DFT results

Q: What does DFT (PBEsol) give for Cs2LiInCl6 in P4/mmm?
A: The mean atomic volume is 28.0 Å^3/atom.
In the lab, Cs2LiInCl6 (R-3m) shows a volume of 28.02 Å³/atom (diffraction).

Q: What does DFT (PBEsol) give for rhombohedral Zn2KBO3Cl2 in R32, #155 (+0.8% biaxial strain in the (0001) plane)?
A: The mean atomic volume is 20.4 Å^3/atom.

Task: estimate the SevenNet-0 (machine-learned potential) result for Sr2NbZrO6 in P4/mmm.
Answer: mean atomic volume 14.3 Å^3/atom

Task: estimate the r2SCAN meta-GGA result for tetragonal Hf2PbBaO6 in P4/mmm, #123 (-0.8% biaxial strain in the (001) plane).
Answer: mean atomic volume 14.2 Å^3/atom

Task: estimate the r2SCAN meta-GGA result for rhombohedral Al3LuO6 in R3, #146.
Answer: mean atomic volume 9.5 Å^3/atom

Q: What does revTPSS give for C15 Pd2Ca in Fd-3m, #227?
A: The mean atomic volume is 18.6 Å^3/atom.

Task: estimate the PET-OMat-S (machine-learned potential) result for Ge3Si3N8 in R-3m (+1.2% uniaxial strain along [1-100]).
Answer: mean atomic volume 9.4 Å^3/atom

Task: estimate the DFT (PBEsol) result for rhombohedral ZnMgSe2 in R-3m, #166.
Answer: mean atomic volume 19.3 Å^3/atom

Task: estimate the rSCAN result for CaGeS2 in R-3m.
Answer: mean atomic volume 21.7 Å^3/atom

Task: estimate the DFT (PBEsol) result for orthorhombic Al2LuLaO6 in Imm2, #44.
Answer: mean atomic volume 10.4 Å^3/atom

Q: What does DFT (PBEsol) give for rhombohedral WIn6O12 in R-3, #148 (+0.75% biaxial strain in the (0001) plane)?
A: The mean atomic volume is 12.4 Å^3/atom.
Experiment gives unstrained WIn6O12 (R-3) a volume of 12.19 Å³/atom (diffraction).

Task: estimate the PBE+D3(BJ) result for W2Ta2S3Se5 in P3m1.
Answer: mean atomic volume 19.7 Å^3/atom

Task: estimate the DFT (PBEsol) result for rocksalt LaSb.
Answer: mean atomic volume 34.3 Å^3/atom
As measured, it has a volume of 33.93 Å³/atom (diffraction).

Q: What does r2SCAN+rVV10 give for NbSn2S6 in P-3m1 (at 4 GPa)?
A: The mean atomic volume is 20.0 Å^3/atom.

Task: estimate the PW91 result for tetragonal ScYN2 in P4/mmm, #123.
Answer: mean atomic volume 13.1 Å^3/atom

Task: estimate the PET-MAD-S 1.6 (machine-learned potential) result for tetragonal TiCdCu2Te4 in I-42m, #121 (+1% uniaxial strain along [110]).
Answer: mean atomic volume 29.0 Å^3/atom

Q: What does PBE+U give for GeSnO3 in Amm2?
A: The mean atomic volume is 14.3 Å^3/atom.

Task: estimate the PET-OMat-S (machine-learned potential) result for tetragonal NiCo5Ru2 in P4/mmm, #123.
Answer: mean atomic volume 11.6 Å^3/atom

Q: What does DFT (PBEsol) give for rhombohedral Ga2BN3 in R3, #146?
A: The mean atomic volume is 9.3 Å^3/atom.

Task: estimate the PET-MAD-S 1.6 (machine-learned potential) result for monoclinic Ga3AlIn4N7P in Pm, #6 (+3% biaxial strain in the (001) plane).
Answer: mean atomic volume 14.7 Å^3/atom

Task: estimate the r2SCAN+rVV10 result for monoclinic W2HgMgO8 in P2, #3.
Answer: mean atomic volume 12.0 Å^3/atom

Task: estimate the PET-OMAD-S+D3(BJ) (machine-learned potential) result for cubic Mg7CaGe4 in P-43m, #215.
Answer: mean atomic volume 21.5 Å^3/atom

Q: What does DFT-LDA give for gamma-HAlO2 in Cmc2_1, #36 (+0.8% biaxial strain in the (010) plane)?
A: The mean atomic volume is 7.6 Å^3/atom.
In experiments on unstrained HAlO2 (Cmc21), the volume is 8.16 Å³/atom (diffraction).

Task: estimate the GFN1-xTB (tight binding) result for trigonal Ga4PAs3 in P3m1, #156 (at 4.5 GPa).
Answer: mean atomic volume 22.1 Å^3/atom